With r2SCAN meta-GGA, we obtain for Sb substituting for Te in 2H-MoTe2 (P63/mmc) (25% Sb) a calculated width of the largest electronic gap close to E_F of 0.355 eV and a calculated ε(lowest unoccupied) − ε(highest occupied) of 0.000 eV. Measurements on undoped MoTe2 (2H (alpha), P63/mmc) find a band gap of 0.96 eV (77 K, scanning tunneling spectroscopy).

With GFN1-xTB (tight binding), we obtain for ordered AlAs0.75P0.25 (P-43m) an isotropic shear modulus μ (Hill approximation) of 30.43 GPa, a VRH-averaged elastic modulus E of 79.51 GPa, a frequency of the highest optical mode at Γ in the computed cell of 386.2 cm-1, an alloy formation enthalpy from the F-43m parent compounds AlAs and AlP of -20.06 meV/atom, a ν_VRH of 0.306 and a theoretical Vickers hardness (H_v, empirical model) of 4.595 GPa.

With PBEsol+D3(BJ), we obtain for a 2D slab of ordered As2S1.5Se1.5 (Cm) (1 layer) an E_vac − E_CBM of 4.5 eV.

With r2SCAN meta-GGA, we obtain for a (001)-oriented slab of NiFe (about 9 Å thick ({10-10} on the underlying hexagonal axes)) an average DOS within approximately ±0.2 eV of the Fermi level of 0.612 states/eV per atom, a DOS spin polarization near E_F of -54.69 % and a max. atomic spin moment m_s of 3.080 Bohr magnetons.

Calculations on magnesium dihydride (Imma) with PBE+D3(BJ) yield a calculated width of the largest electronic gap close to E_F of 3.182 eV and a calculated ε(lowest unoccupied) − ε(highest occupied) of 3.182 eV.

Calculations on Pb substituting for Hf in HfZrTi2N4 (Cmmm) (1 in 4) with DFT-LDA yield an average DOS within approximately ±0.4 eV of the Fermi level of 0.409 states/eV per atom.

Calculations on a (100)-oriented slab of TiNbO4 (about 13 Å thick ({110} on the underlying tetragonal axes), with S for the outermost O) with r2SCAN meta-GGA yield an average DOS within approximately ±0.2 eV of the Fermi level of 0.357 states/eV per atom, a DOS spin polarization near E_F of 34.91 % and a max. atomic spin moment m_s of 0.229 Bohr magnetons.

Calculations on TaWS4 (Cm) with PBE+D3(BJ) yield a lattice parameter a of 11.99 Å, a length of lattice vector b of 3.233 Å and a unit-cell edge length c of 5.613 Å.

Calculations on the (100) surface of SnSi2CGe2 (Imm2) (5.4 Å film) with DFT (PBEsol) yield a ⟨d_NN⟩ of 2.172 Å, a vertical distance between the film's topmost and bottommost nuclei of 4.812 Å and a minimum interatomic distance of 1.413 Å.

With PBE+D3(BJ), we obtain for a 2D slab of palladium diarsenide (I4/mmm) (2 layers) a ⟨d_NN⟩ of 2.709 Å, a vertical height h between the lowest and highest atoms of 9.927 Å and an average interlayer spacing of 6.288 Å.

Calculations on FePO3 (R3m) with DFT (PBEsol) yield a lattice parameter a of 5.454 Å and a unit-cell edge length c of 7.373 Å.

Calculations on Sn4Si7Ge (Cm) with PET-MAD-S 1.6 (machine-learned potential) yield an aggregate compressional wave velocity V_P of 5.223 km/s, a transverse wave speed c_T in a polycrystalline solid of 2.955 km/s and a Debye characteristic temperature from elastic data of 334.9 K.